C$_8$H$_6$Cl$_4$ (P-1, #2) by EV93 (remark: doubtful) => hole mass (harmonic mean over directions) 5.299 m_e
CoMoIrRh (Pmmm) by HSE06 hybrid DFT => lowest optical phonon at the zone centre (negative if imaginary) 113.5 cm⁻¹
TiO$_2$ (I4$_1$/amd, #141) by SevenNet-0+D3(BJ) (machine-learned potential) => volume 24.6 Å³ per atom; vs lab value: TiO2 (P42/mnm): volume 10.39 Å³/atom (300 K, diffraction)
Ir3CuAl4 (P4/mmm) by GGA-PBEsol => density of states within about 0.4 eV of the Fermi level 0.220 states/eV per atom
ordered CuZn$_{0.5}$Cd$_{0.5}$GaS$_3$ (P1, #1) by r2SCAN+D3(BJ) => hole mass (harmonic mean over directions) 0.493 m_e
Zr4NiPtGe2Si2 (Cm) by BEEF-vdW => density of states within about 0.2 eV of the Fermi level 0.499 states/eV per atom
NbRh$_2$Co (Ama2, #40) by HSE06 hybrid DFT => density of states within about 0.2 eV of the Fermi level 0.495 states/eV per atom
LuAuTe2 (R-3m, #166) by PET-MAD-S 1.6 (machine-learned potential) => lowest optical phonon at the zone centre (negative if imaginary) 17.78 cm⁻¹
BaAuP (P-6m2), +1.5% uniaxial strain along [0001] by r2SCAN meta-GGA => volume 26.0 Å³ per atom
TaNb$_5$Mo$_6$ (Immm, #71), -3% biaxial strain in the (100) plane by GGA-PBEsol => calculated band gap 0.00 eV
Fe$_7$Ni (I4/mmm, #139) by GGA-PBEsol => formation energy 0.04 eV per atom
MnP-type ZrTe by GGA-PBEsol => calculated band gap 0.00 eV